Computed values

CsBi₃F₁₀ (space group Fm-3m) was studied in hybrid DFT (HSE06), where its ΔH_f equals -2.5 eV/atom.
Na₃OsO₄ (space group Cmmm) was studied in DFT (r2SCAN), where its ΔH_f equals -1.5 eV/atom.
Within DFT (PBE), Hf₂NbN₂ (space group I4/mmm) is found to have a ΔH_f of -1.3 eV/atom.
Within DFT (r2SCAN), Lu₅Os₃Ir₈B₂ (space group P3m1) is found to have a ΔH_f of -0.7 eV/atom.
KNaTe₅ (space group Cmcm) was studied in r2SCAN+rVV10, where its ΔH_f equals -0.5 eV/atom.
LaYBrCl₂ (space group C2/m) was studied in DFT (r2SCAN), where its ΔH_f equals -2.0 eV/atom.
Within r2SCAN+rVV10, HfSnSe₃ (space group Pnma) is found to have a ΔH_f of -1.1 eV/atom.
K₅Na₇O₆ (space group P1) was studied in DFT (r2SCAN), where its ΔH_f equals -1.2 eV/atom.
Within DFT (PBE), EuIrSi₃ (space group I4mm) is found to have a ΔH_f of -0.7 eV/atom.
MgCr₂O₄ (space group Fd-3m) was studied in r2SCAN+rVV10, where its ΔH_f equals -2.7 eV/atom. Measurements on it find a formation enthalpy of -1784 kJ/mol (298.15 K, assessed experimental thermochemistry).
YFe4O6 (space group R-3m) was studied in r2SCAN+U, where its ΔH_f equals -1.9 eV/atom.
K₆Pr₄Te₅ (space group P-3m1) was studied in DFT (r2SCAN), where its ΔH_f equals -1.1 eV/atom.